{"compound": "3C-gallium(III) phosphide", "system": "(110) slab, film thickness 17.3 Å", "method": "PBE+D3(BJ)", "ionization potential (IP) [eV]": 5.33, "experiment": "ionisation energy = 5.98 eV (single crystal, (110) face, 1x1 surface)"}
{"compound": "NaLiSe", "space_group": "F-43m", "system": "(110) surface, 9.2 Å film", "method": "HSE06@PBE", "remark": "doubtful: the cells may differ in a second way, such as a distortion that only some of them made, so their differences needn't come from the stated change", "ionization potential (IP) [eV]": 5.06}
{"compound": "ordered HgS₀.₅Se₀.₅", "space_group": "Pmc2₁", "system": "(110) slab, film thickness 11.0 Å", "method": "DFT-LDA", "ionization potential (IP) [eV]": 5.61}
{"compound": "WSeTe", "space_group": "P3̄m1", "system": "nanosheet, N = 4 layers", "method": "PBE+D3(BJ)", "ionization potential (IP) [eV]": 4.07}
{"compound": "SnZnSSe", "space_group": "R3m", "system": "nanosheet, 1L nanosheet", "method": "MS2", "remark": "doubtful", "ionization potential (IP) [eV]": 5.76}
{"compound": "gamma-indium monoselenide", "space_group": "R3m", "system": "nanosheet, N = 2 layers", "method": "DFT-LDA", "ionization potential (IP) [eV]": 5.77}
{"compound": "GeSc₂Te₄", "space_group": "I4̄m2", "system": "(100) slab, film thickness 8.9 Å", "method": "HSE03", "ionization potential (IP) [eV]": 4.96}
{"compound": "tetragonal silicon disulfide", "system": "(110) slab, film thickness 10.0 Å", "method": "HSE06@PBE", "ionization potential (IP) [eV]": 7.52}
{"compound": "ScAlO3", "space_group": "R3m", "system": "(11-20) surface, 8.0 Å film", "method": "DFT (PBEsol)", "ionization potential (IP) [eV]": 6.38}
{"compound": "ordered InSe₀.₅S₀.₅", "space_group": "R3m", "system": "nanosheet, 1L nanosheet", "method": "PBE+D3", "remark": "doubtful", "ionization potential (IP) [eV]": 6.15}
{"compound": "Janus SnSSe", "space_group": "P3m1", "system": "sheet, 2 layers", "method": "r2SCAN meta-GGA", "remark": "doubtful", "ionization potential (IP) [eV]": 6.17}
{"compound": "Si₂CGe", "space_group": "Cm", "system": "(010) slab, film thickness 3.4 Å", "method": "DFT (PBEsol)", "ionization potential (IP) [eV]": 4.92}
{"compound": "Ga₂Ge₂O₇", "space_group": "C2/c", "system": "(001) slab, film thickness 13.9 Å", "method": "DFT (PBE)", "ionization potential (IP) [eV]": 7.35}
{"compound": "YSc₂InN₄", "space_group": "I4/mmm", "system": "(100) slab, film thickness 11.6 Å", "method": "DFT (PBEsol)", "ionization potential (IP) [eV]": 3.82}
{"compound": "tungsten disulphide", "space_group": "P6₃/mmc", "system": "nanosheet, N = 2 layers", "method": "r2SCAN meta-GGA", "ionization potential (IP) [eV]": 5.45, "experiment": "WS2 (R3m): ionisation energy = 5.74 eV (film, 1 layer)"}
{"compound": "Ga₂AlP₃", "space_group": "I4̄m2", "system": "(100) slab, film thickness 7.7 Å", "method": "PBE+D3", "ionization potential (IP) [eV]": 5.52}
{"compound": "Al3BN4", "system": "sheet", "method": "r2SCAN meta-GGA", "ionization potential (IP) [eV]": 5.58}
{"compound": "skippenite (Bi2Se2Te)", "space_group": "R-3m", "system": "sheet, 3 layers", "method": "PBE0@PBE", "ionization potential (IP) [eV]": 6.02}
{"compound": "Ga4AlAs5", "space_group": "Cm", "system": "(010) surface, 4.1 Å film", "method": "AM05", "ionization potential (IP) [eV]": 5.20}
{"compound": "Bi2Sb2SeSTe4", "system": "sheet", "method": "PW91", "remark": "doubtful", "ionization potential (IP) [eV]": 5.90}
{"compound": "zincblende cadmium telluride", "space_group": "F4̄3m", "system": "(110) slab, film thickness 16.1 Å", "method": "DFT (PBE)", "ionization potential (IP) [eV]": 5.20, "experiment": "ionisation energy = 5.8 eV ((110) face)"}
{"compound": "PtSSe", "space_group": "P2₁/m", "system": "nanosheet, N = 3 layers", "method": "DFT-LDA", "ionization potential (IP) [eV]": 5.12}
{"compound": "Lu2Si2O7", "space_group": "C2/m", "system": "(110) surface, 10.6 Å film", "method": "DFT (PBE)", "ionization potential (IP) [eV]": 6.63}
{"compound": "Pb2Si3C5", "space_group": "C2", "system": "(100) surface, 7.5 Å film", "method": "HSE06@PBE", "ionization potential (IP) [eV]": 3.92}